Computed values

## Pb6Pt2SrBa [Amm2, #38], fixed BaSrPt2Sn6 cell
TM results
density of electronic states g(E) within roughly 0.2 eV on either side of the Fermi level: 0.380 states/eV per atom

## OsMn2Si [F-43m, #216]
WC results
atomic volume: 11.9 Å^3/atom

## GaIn3Sb4 [I-42m, #121], -2% axial strain in the [110] direction
r2SCAN meta-GGA results
average strain perpendicular to the loading direction: 0.555 %

## MgZrO3 [P4mm]
DFT-LDA results
calculated band gap: 2.28 eV

## rock salt scandium nitride [Fm-3m, #225], +0.75% equibiaxial strain in (110)
HSE06 hybrid DFT results
ρ: 4.279 g cm⁻³
mean distance to the closest neighbouring atom: 2.249 angstrom
minimum first-shell distance around N: 2.249 angstrom
distance from nitrogen to the furthest atom in its first coordination sphere: 2.261 angstrom
out-of-plane strain ε⊥ for the (110) orientation: -0.312 %
measured: unstrained ScN (cubic, Fm-3m): density 4.21 g/cm³ (theoretical (fully dense) density)

## Ir2ZrSi [Cmcm, #63], -0.75% equibiaxial strain in (010)
DFT (PBEsol) results
atomic volume: 15.2 Å^3/atom

## Pb3Sn3Se5Te [P3m1, #156]
HSE06 hybrid DFT results
calculated band gap: 0.33 eV

## simple cubic silicon, +2.25% equibiaxial strain in (001)
AM05 results
density of electronic states g(E) within roughly 0.2 eV on either side of the Fermi level: 0.429 states/eV per atom
average electron speed at the Fermi level: 13.07 10⁵ m/s

## lithium thioantimonite (Li3SbS3) [R-3, #148], -1% equibiaxial strain in (0001)
r2SCAN meta-GGA results
lattice parameter a: 7.039 angstrom
c-axis length: 20.18 angstrom
ρ: 2.748 g cm⁻³
mean distance to the closest neighbouring atom: 2.454 angstrom
minimum first-shell distance around S: 2.445 angstrom
distance from sulfur to the furthest atom in its first coordination sphere: 2.506 angstrom

## Sr3Al3Si2VO14 [P321, #150]
DFT (PBEsol) results
G_VRH: 51.11 GPa
aggregate Young's modulus Y (VRH): 132.4 GPa
c11: 161.1 GPa
c12: 74.47 GPa
c13: 73.69 GPa

## β-krypton difluoride, under 2 GPa
B1WC results
calculated band gap: 4.68 eV

## selenium dioxide (SeO2) [Pmc2_1, #26], -1% equibiaxial strain in (010)
CHGNet 0.3.0+D3(BJ) (machine-learned potential) results
remark: doubtful: it relaxed to a cell whose proportions differ from the given one's by over 8%
atomic volume: 13.4 Å^3/atom
measured: unstrained SeO2 (P42/mbc): volume 14.58 Å³/atom (139 K, diffraction)

## RuCrTa2 [P4/mmm, #123]
HISS results
remark: without LO-TO splitting
top zone-centre optical mode: 334 1/cm

## Hf2VSi2 [P4/mbm]
DFT (PBEsol) results
remark: doubtful: two programs disagree under PBEsol
extinction coefficient at 589 nm: 2.875

## InBO3 [R-3c], on the lattice of FeBO3
r2SCAN meta-GGA results
mean distance to the closest neighbouring atom: 1.480 angstrom
⟨dNN⟩ (In site, 6-fold coordination): 2.044 angstrom

## In4HgP4Te [R3m, #160]
MACE-MPA-0 (machine-learned potential) results
G_VRH: 20.30 GPa
aggregate Young's modulus Y (VRH): 54.64 GPa
c11: 91.91 GPa
c12: 42.55 GPa
c13: 38.51 GPa
c33: 110.2 GPa

## GeCoSi [Pnma, #62]
PBEsol+DMFT results
maximum PM-phase persistent d-shell moment: 0.156 μB
max. d-shell μ_inst: 1.361 μB
QP mass enhancement: 1.302

## rock-salt TaC [Fm-3m], -1.6% biaxial strain in the (001) plane
DFT (PBEsol) results
remark: without LO-TO splitting
top zone-centre optical mode: 616 1/cm

## MgZn2O3 [P-3m1], +1.6% biaxial strain in the (0001) plane, other dimensions held
DFT (PBEsol) results
calculated band gap: 1.43 eV
measured: MgZn2O3 (alloy, P63mc): band gap 3.99 eV (film, optical transmission)

## tantalum dioxide (TaO2) [P2_1/c, #14]
SevenNet-0 (machine-learned potential) results
E − E_rutile: -16.54 meV atom⁻¹

## tungsten ditelluride (WTe2) [P6_3mc, #186], fixed PtTe2 cell
rev-vdW-DF2 results
remark: doubtful: the average over energy may be far from the value at the Fermi level itself, and can even change the other way
density of electronic states g(E) within roughly 0.2 eV on either side of the Fermi level: 0.863 states/eV per atom

## Al2Ga2NAs3 [P-4m2, #115], ε_biax = +2.25% in the (001) plane, all other strains zero
PBEsol+D3(BJ) results
calculated lowest direct bandgap: 0.386 eV

## ZnTiO3 [Pnma], on the lattice of CdTiO3
r2SCAN meta-GGA results
mean distance to the closest neighbouring atom: 1.967 angstrom
⟨dNN⟩ (Zn site, 8-fold coordination): 2.506 angstrom

## zinc telluride (ZnTe) [R3m, #160]
optB88-vdW results
c13: 32.33 GPa
c33: 97.48 GPa
c44: 19.35 GPa
Poisson's ratio (Voigt–Reuss–Hill average): 0.321
polycrystalline longitudinal sound velocity: 3.859 km s⁻¹
aggregate shear-wave velocity VS: 1.980 km s⁻¹
measured: ZnTe (F-43m): Poisson's ratio 0.3 (isotropic average of measured elastic constants), longitudinal speed of sound 3.8 km/s (298 K)